PBE+U run on NiLiGe3O8 in Pc, #7 finished: volume = 13.9 Å³ per atom
GGA-PBE run on HfSnO4 in P21212 finished: volume = 12.4 Å³ per atom
GGA-PBE run on ZrHfCN in P4/mmm, #123 finished: volume = 12.2 Å³ per atom
WC run on goethite (HFeO2) in Pnma, #62, spin polarisation off finished: volume = 7.1 Å³ per atom; vs experimental value: HFeO2 (Pnma): volume 8.55 Å³/atom (298 K, diffraction)
MACE-MPA-0 (machine-learned potential) run on Ti3MgSr4O10 in I4/mmm, #139 finished: volume = 13.4 Å³ per atom
MS2 run on 3R-AgScO2 finished: volume = 13.8 Å³ per atom
WC run on lead zirconate in P4mm, #99 finished: volume = 14.4 Å³ per atom; vs experimental value: PbZrO3 (Pbam): volume 14.27 Å³/atom (100 K, diffraction)
GGA-PBEsol run on MnVAsSb in P3m1, at 2 GPa finished: volume = 16.7 Å³ per atom
SevenNet-0 (machine-learned potential) run on LaNbInC in P63mc finished: volume = 19.7 Å³ per atom
GGA-PBE run on 2H-copper indium oxide finished: volume = 14.5 Å³ per atom; vs experimental value: CuInO2 (R-3m): volume 13.60 Å³/atom (diffraction)
PET-OMAD-S (machine-learned potential) run on MoW3 in P2/m, #10 finished: volume = 15.6 Å³ per atom
GGA-PBE run on Sn4Fe9Y in I4/mcm, #140 finished: volume = 16.0 Å³ per atom
PET-OMat-S (machine-learned potential) run on A15-type V3Ge, (001)-plane biaxial strain: -4.5% finished: volume = 12.9 Å³ per atom; vs experimental value: unstrained V3Ge (Pm-3n): volume 13.48 Å³/atom (diffraction)
GGA-PBE run on VMnO4 in P21/c, #14 finished: volume = 9.9 Å³ per atom
PET-OMat-S (machine-learned potential) run on WZrRuN3 in P-6 finished: volume = 11.6 Å³ per atom
PBE+D3(BJ) run on Zn3Pb2P2O2 in I4/mmm, #139, -2.4% strain applied along the [100] axis finished: volume = 16.3 Å³ per atom
r²SCAN run on β-MoGe2 in I4/mmm finished: volume = 15.0 Å³ per atom; vs experimental value: MoGe2 (Pnma): volume 15.65 Å³/atom (diffraction)
GGA-PBE run on GaAlNBi in Pmm2 finished: volume = 20.1 Å³ per atom
PET-OMat-S+D3(BJ) (machine-learned potential) run on cubic zinc sulfide, (001)-plane biaxial strain: -2.4% finished: volume = 19.1 Å³ per atom; vs experimental value: unstrained ZnS (F-43m): volume 20.51 Å³/atom (diffraction)
MACE-MPA-0 (machine-learned potential) run on WMoZrHf3N6 in R3, #146, (0001)-plane biaxial strain: -1.2% finished: volume = 11.4 Å³ per atom
revTPSS run on Os2YSi2 in I4/mmm, #139 finished: volume = 16.4 Å³ per atom
LDA run on NiCo3Si8 in Cmmm, #65 finished: volume = 12.4 Å³ per atom
LDA run on InPd2As in Pmn21, #31 finished: volume = 17.0 Å³ per atom
GGA-PBE run on BaTiO3 in I4/m finished: volume = 15.7 Å³ per atom; vs experimental value: BaTiO3 (R3m): volume 12.84 Å³/atom (diffraction)
rev-vdW-DF2 run on Ge2Sc4Se3Te5 in R3m, #160 finished: volume = 26.8 Å³ per atom
GGA-PBE run on GaInAsSb in Pmm2, #25, (100)-plane biaxial strain: +0.8% finished: volume = 30.5 Å³ per atom
SevenNet-l3i5 (machine-learned potential) run on Cu2SiO4 in I41/amd, #141, (001)-plane biaxial strain: +1.6% finished: volume = 11.0 Å³ per atom
rSCAN run on titanium dioxide in P3121, #152 finished: volume = 19.7 Å³ per atom; vs experimental value: TiO2 (P42/mnm): volume 10.39 Å³/atom (diffraction)
GGA-PBEsol run on Hf2CaBaO6 in I-42m, #121, 3 GPa finished: volume = 13.3 Å³ per atom
Tersoff (force field) run on GeSi3 in P2/m, -2.4% biaxial strain in the (100) plane finished: volume = 19.9 Å³ per atom
GGA-PBEsol run on iron trigallide in P42/mnm, #136, (001)-plane biaxial strain: +1.2% finished: volume = 15.8 Å³ per atom; vs experimental value: unstrained FeGa3 (P42/mnm): volume 16.07 Å³/atom (diffraction)
GGA-PBE run on Al2YLaO6 in R32, #155 finished: volume = 10.8 Å³ per atom